- titanium ruthenium oxide TiRuO3 in #148: DFT (PBEsol) (remark: without LO-TO splitting) highest Γ-point phonon frequency 613 1/cm
- O4 Si1 Ti1 in #88: r2SCAN meta-GGA (remark: without LO-TO splitting) highest Γ-point phonon frequency 911 1/cm
- ordered Si0.5Ge0.5 in #187: HSE06 hybrid DFT (remark: without LO-TO splitting) highest Γ-point phonon frequency 475 1/cm [measured: Si0.5Ge0.5 (diamond-type random alloy, Fd-3m): highest zone-centre phonon 490 cm⁻¹ (film, 300 K, Raman scattering)]
- rubidium fluoride RbF2 in #139, +1% uniaxial strain along [100]: DFT (PBEsol) (remark: without LO-TO splitting) highest Γ-point phonon frequency 424 1/cm
- rubidium tantalum fluoride RbTaF3 in #221, -2.25% biaxial strain in the (001) plane, other dimensions held: r2SCAN meta-GGA (remark: without LO-TO splitting) highest Γ-point phonon frequency 516 1/cm
- ordered W0.5Mo0.5N in #156: DFT (PBEsol) (remark: without LO-TO splitting) highest Γ-point phonon frequency 740 1/cm
- As4 Ga2 Si1 Zn1 in #121, +1% biaxial strain in the (100) plane: HISS (remark: without LO-TO splitting) highest Γ-point phonon frequency 404 1/cm
- strontium hafnium palladium arsenide SrHfPdAs2 in #119: HSE06 hybrid DFT (remark: without LO-TO splitting) highest Γ-point phonon frequency 214 1/cm
- Nb2Ta2GeSi in P4mm: MACE-MPA-0 (machine-learned potential) (remark: without LO-TO splitting) highest Γ-point phonon frequency 374 1/cm
- Cd7 Se3 Te4 in #160: Stillinger-Weber (force field) (remark: without LO-TO splitting) highest Γ-point phonon frequency 243 1/cm
- Hf-Al compound Hf5Al in #65: DFT (PBEsol) (remark: without LO-TO splitting) highest Γ-point phonon frequency 252 1/cm
- A15 Ta3Au in Pm-3n, +1% uniaxial strain along [001]: HSE06 hybrid DFT (remark: without LO-TO splitting) highest Γ-point phonon frequency 250 1/cm
- zinc scandium indium nitride ZnSc2InN in #123, on the lattice of MgSc2InN: MACE-MPA-0 (machine-learned potential) (remark: without LO-TO splitting) highest Γ-point phonon frequency 277 1/cm
- silver thallium bismuth oxide Ag3Tl2BiO6 in #12: DFT (PBEsol) (remark: without LO-TO splitting) highest Γ-point phonon frequency 530 1/cm
- beryllium osmium germanide BeOsGe in #107: PET-OMat-S (machine-learned potential) (remark: without LO-TO splitting) highest Γ-point phonon frequency 456 1/cm
- F in #64, at 1 GPa: PBEsol+D3(BJ) (remark: without LO-TO splitting) highest Γ-point phonon frequency 925 1/cm
- Ac1 Br1 Ge1 Mg1 in #166, at 1.5 GPa: rVV10 (remark: without LO-TO splitting) highest Γ-point phonon frequency 265 1/cm
- double perovskite Ba2LuTaO6: DFT (PBEsol) (remark: without LO-TO splitting) highest Γ-point phonon frequency 820 1/cm
- Ag2 I6 Te1 in #148: PET-OMat-S+D3(BJ) (machine-learned potential) (remark: without LO-TO splitting) highest Γ-point phonon frequency 149 1/cm
- Sr-Au-Cu compound Sr2AuCu in #160: MACE-MPA-0 (machine-learned potential) (remark: without LO-TO splitting) highest Γ-point phonon frequency 152 1/cm
- ordered K2S0.5Se0.5 in #123: PET-OMat-S (machine-learned potential) (remark: without LO-TO splitting) highest Γ-point phonon frequency 159 1/cm
- rock-salt YN in #225, +0.5% biaxial strain in the (001) plane: DFT (PBEsol) (remark: without LO-TO splitting) highest Γ-point phonon frequency 208 1/cm
- cinnabar-type CdTe in P3121: r2SCAN meta-GGA (remark: without LO-TO splitting) highest Γ-point phonon frequency 160 1/cm [measured: CdTe (F-43m): highest zone-centre phonon 141 cm⁻¹ (Raman scattering)]
- Sn2OFBr in Cmme: SevenNet-l3i5 (machine-learned potential) (remark: without LO-TO splitting) highest Γ-point phonon frequency 334 1/cm
- Sc4GaN5 in R-3m: DFT (PBEsol) (remark: without LO-TO splitting) highest Γ-point phonon frequency 661 1/cm
- Nb-Ir-Co compound NbIrCo in #194, +1.2% uniaxial strain along [11-20]: PET-OMat-S (machine-learned potential) (remark: without LO-TO splitting) highest Γ-point phonon frequency 230 1/cm
- Br1 Cl1 Ge1 in #12: DFT-LDA (remark: without LO-TO splitting) highest Γ-point phonon frequency 237 1/cm
- Ti-Mo compound Ti3Mo in #71: r2SCAN meta-GGA (remark: without LO-TO splitting) highest Γ-point phonon frequency 241 1/cm
- lanthanum gold zinc antimonide LaAuZnSb2 in #156: DFT (PBEsol) (remark: without LO-TO splitting) highest Γ-point phonon frequency 180 1/cm
- InBPSb in Pmm2: PET-OMat-S (machine-learned potential) (remark: without LO-TO splitting) highest Γ-point phonon frequency 734 1/cm
- K4H2ClBr in P2/m, +3% biaxial strain in the (001) plane, other dimensions held: HSE06 hybrid DFT (remark: without LO-TO splitting) highest Γ-point phonon frequency 561 1/cm
- B2 RuAl, +3% shear strain between [001] and [110]: PET-MAD-S 1.6 (machine-learned potential) (remark: without LO-TO splitting) highest Γ-point phonon frequency 343 1/cm